P63/mmc Tm(0001) on P42/mnm ZnF2(100)
functional: r2SCAN+rVV10 with HSE06 band edges
remark: this method failed a lab check: a barrier's change between two metals on one substrate; 4f levels left out
n-type barrier height: 0.536 eV
p-type barrier height: 5.62 eV

Mg(10-10) [P63/mmc] covered by MgAu(110) [Pm-3m]
functional: r2SCAN+rVV10
ideal work of separation: 1.63 J/m2
shortest film–substrate distance: 2.64 angstrom
contact potential: 0.490 eV

Fm-3m BaO(100) on I-42d ZnSnP2(100)
functional: r2SCAN+rVV10
ideal work of separation: 0.635 J/m2
shortest film–substrate distance: 1.67 angstrom
interface dipole Δ: -3.32 eV

ErAuSn(110) [F-43m] on Ge(110) [Fd-3m]
functional: r2SCAN+rVV10 with HSE06 band edges
remark: 4f levels left out
hole barrier from ErAuSn into Ge: -0.178 eV
electron barrier from Ge into ErAuSn: -0.822 eV

Si(111) [Fd-3m] covered by NaF(100) [Fm-3m], lattice match 3
functional: r2SCAN+rVV10
shortest film–substrate distance: 1.74 angstrom

SrRuO3(101) [Pnma] covered by YZn(100) [Pm-3m]
functional: r2SCAN+rVV10
ideal work of separation: 5.53 J/m2
shortest film–substrate distance: 2.25 angstrom
contact potential: -1.60 eV

ThCl4(001) [I41/amd] on CdP2(100) [Pna21]
functional: r2SCAN+rVV10 with HSE06 band edges
hole barrier from ThCl4 into CdP2: -3.30 eV
electron barrier from CdP2 into ThCl4: -0.340 eV

GaSb/Ga0.875Al0.125Sb interface grown on GaAs0.0625Sb0.9375(001)
functional: HSE06 with spin–orbit coupling
electron barrier from GaSb into Ga0.875Al0.125Sb: 0.0667 eV
hole barrier from GaSb into Ga0.875Al0.125Sb: 0.0598 eV
calculated band gap of GaSb: 0.610 eV
calculated band gap of Ga0.875Al0.125Sb: 0.737 eV

BaS(100) [Fm-3m] on HfO2(100) [Pca21]
functional: r2SCAN+rVV10 with HSE06 band edges
hole barrier from BaS into HfO2: 1.96 eV
electron barrier from HfO2 into BaS: -1.02 eV

monolayer InSe on Td-MoTe2
functional: r2SCAN+rVV10
ideal work of separation (unrelaxed): 0.226 J/m2
interfacial spacing: 3.46 angstrom
contact work function: 4.82 eV
vacuum level change (sheet-covered minus bare surface): 0.0405 eV

HfS3/SnS vdW heterojunction
functional: r2SCAN+rVV10 with HSE06 band edges
remark: this method failed a lab check: barrier for holes
hole barrier from SnS into HfS3: 1.37 eV

ZrSe2/HfNBr vdW heterojunction
functional: r2SCAN+rVV10 with HSE06 band edges
remark: this method failed a lab check: barrier for holes
hole barrier from HfNBr into ZrSe2: -0.999 eV

GeO2(100) [P42/mnm] on Tm2O2S(01-11) [P-3m1]
functional: r2SCAN+rVV10 with HSE06 band edges
remark: 4f levels left out
hole barrier from GeO2 into Tm2O2S: -2.60 eV
electron barrier from Tm2O2S into GeO2: -2.98 eV

I41/amd Sn(110) on P6/mmm YCu5(10-10), fit 2
functional: r2SCAN+rVV10
ideal work of separation: 2.18 J/m2
shortest film–substrate distance: 2.44 angstrom
contact potential: 1.15 eV

BaSe3(101) [P-421m] covered by BaF2(111) [Fm-3m], lattice match 2
functional: r2SCAN+rVV10
ideal work of separation: 0.387 J/m2
shortest film–substrate distance: 2.55 angstrom
interface dipole Δ: -0.134 eV

ScNiSn in Pnma
functional: r²SCAN
average volume per atom: 18 Å3/atom
lab value: volume 18.03 Å³/atom (diffraction)

chalcopyrite BeSiAs2 in I-42d
functional: r²SCAN
calculated smallest direct gap: 1.34 eV

Fm-3m Al(111) on P-3m1 SnS2(0001)
functional: r2SCAN+rVV10
remark: this method failed a lab check: work of separation
ideal work of separation: 1.29 J/m2

TiO(001) [C2/m] on a CuAlO2(11-20) [P63/mmc] substrate
functional: r2SCAN+rVV10 with HSE06 band edges
remark: this method failed a lab check: a barrier's change between two metals on one substrate
n-type barrier height: 1.21 eV
p-type barrier height: 2.29 eV

AlSb(110) [F-43m] on MgGeAs2(100) [I-42d]
functional: r2SCAN+rVV10 with HSE06 band edges
hole barrier from AlSb into MgGeAs2: 0.218 eV
electron barrier from MgGeAs2 into AlSb: 0.259 eV

InS(010) [Pnnm] on BeTe(110) [F-43m]
functional: r2SCAN+rVV10 with HSE06 band edges
hole barrier from InS into BeTe: -0.563 eV
electron barrier from BeTe into InS: -1.06 eV

NiGe on top of AlGaAs2(110)
functional: r2SCAN with HSE06 band edges
remark: this method failed a lab check: a barrier's change between two contacts on one III–V crystal; this method failed a lab check: a barrier's change between two nitrides or other such compounds on Si or Ge
n-type barrier height: 0.878 eV
p-type barrier height: 0.861 eV

Fm-3m NaCl(100) on Cmc21 Ca3Ti2O7(100)
functional: r2SCAN+rVV10 with HSE06 band edges
hole barrier from NaCl into Ca3Ti2O7: -1.33 eV
electron barrier from Ca3Ti2O7 into NaCl: 1.33 eV

Y2MoO6(110) [C2/c] covered by Ag(111) [Fm-3m]
functional: r2SCAN+rVV10
shortest film–substrate distance: 2.29 angstrom
interface dipole Δ: -0.423 eV